DFT results

AgSe (C2/m)
functional: HSE06
remark: doubtful: it relaxed to a cell whose proportions differ from the given one's by over 8%
V/N: 23.4 Å³ per atom

Ca2Pd (I4/mcm)
functional: PBEsol
V/N: 26.3 Å³ per atom

rocksalt CTa, +4.5% strain along the [110] axis, no transverse cell relaxation
functional: PBEsol
density of electronic states g(E) within roughly 0.2 eV on either side of the Fermi level: 0.325 states/eV per atom
mean magnitude of the group velocity on the Fermi surface: 9.165 10⁵ m/s
Drude plasma energy ħω_p averaged over directions: 8.029 eV
bulk resistivity × MFP, directional mean: 7.171 10⁻¹⁶ Ω m²
strain energy: 38.46 meV atom⁻¹
uniaxial stress (tension positive): 24.13 GPa
experiment: unstrained CTa (Fm-3m): plasma energy = 7.9 eV (fit to optical phase data)

ordered Mg0.5Zn0.25Cd0.25Te (Pm)
functional: HSE06
calculated band gap Eg: 2.38 eV